Computed values

formula & symmetry & system & method & remark & net spin moment [μB/atom] & experiment \\
\hline
Ag3PdNi & No. 10 & at 4 GPa & DFT-LDA & - & 0.00 & - \\
MnMg3Se4 & P-42m & - & N12 & - & 0.00 & - \\
CoPt2Pd & P-1 & - & DFT-LDA & - & 0.68 & - \\
MnCuPt8 & No. 83 & - & HSE & not the ground state & 0.76 & - \\
CeAgGe & No. 186 & - & r²SCAN & - & 0.34 & - \\
Ni4Ag & C2/m & - & BEEF-vdW & - & 0.48 & - \\
FeCo3Ni2 & P2/m & - & PBEsol+SOC & - & 1.44 & - \\
VFeCoGe & No. 216 & - & r²SCAN & - & 0.50 & VFeCoGe (alloy, Im-3m): saturation moment per atom 0.4481 μB (100 K, magnetization isotherm to 3 T) \\
Mo2InGaO8 & No. 44 & - & rVV10 & - & 0.16 & - \\
FeGa & No. 221 & at the lattice parameters of FeAl & GGA-PBEsol & - & 0.33 & - \\
TiAu2 & No. 139 & - & HISS & - & 0.34 & - \\
CrGa2O4 & P-3m1 & - & r2SCAN+rVV10 & - & 0.50 & - \\
L12 TiCo3 & - & -1.2% (110) biaxial strain & BLYP+SOC & - & 0.63 & - \\
Mo2PdTe3Se3 & No. 146 & - & revTPSS & - & 0.19 & - \\
ilmenite NiTiO3 & R-3 & -1.5% uniaxial strain along [0001], other dimensions held & B3LYP & not the ground state & 0.40 & unstrained NiTiO3 (R-3): saturation moment per atom 0.446 μB (in a saturating field, 1.5 K, pulsed-field magnetisation) \\
Ti6CN5 & No. 187 & - & GGA-PBEsol & doubtful & 0.12 & - \\
Ti2Te & No. 194 & at the lattice parameters of Pt2Te & AM05 & - & 0.41 & - \\
VFe2Si & No. 225 & at 7.5 GPa & OFR2 & - & 0.22 & - \\
L12 Mn3Pt & - & - & r2SCAN+SOC & - & 3.08 & - \\
Ba2ScRuO6 & No. 166 & at the lattice parameters of Ba2LaRuO6 & rev-vdW-DF2+SOC & - & 0.29 & - \\
Co2AgAl & No. 156 & uniaxial [1-100] strain of -1% & r2SCAN+rVV10 & - & 0.91 & - \\
Ni3Sn-type Ni3In & - & (11-20) plane strained biaxially by +4.5%, remaining dimensions unchanged & GGA-PBEsol & - & 0.15 & - \\
TiWS2Te2 & No. 187 & uniaxial [11-20] strain of +1% & optB88-vdW & doubtful: the cells may be in different spin or electronic states, so their differences needn't come from the stated change & 0.04 & - \\
Zn2VO4 & No. 227 & - & r²SCAN & - & 0.14 & - \\